Calculated properties

According to r2SCAN+D4, monoclinic NO2 (P21/c) has a volume per atom of 12.7 A^3/atom. In experiments on NO2 (P21/c), the volume is 13.54 Å³/atom (228 K, diffraction).

According to GGA-PBE, KSiF5 (P63/mmc) has a volume per atom of 29.5 A^3/atom.

According to r²SCAN, CrP2O7 (P21) has a volume per atom of 12.3 A^3/atom.

According to GGA-PBE, Fe₂La₂S₅ (P2₁) has a volume per atom of 20.3 A^3/atom. In experiments on Fe2La2S5 (Cmc21), the volume is 20.85 Å³/atom (diffraction).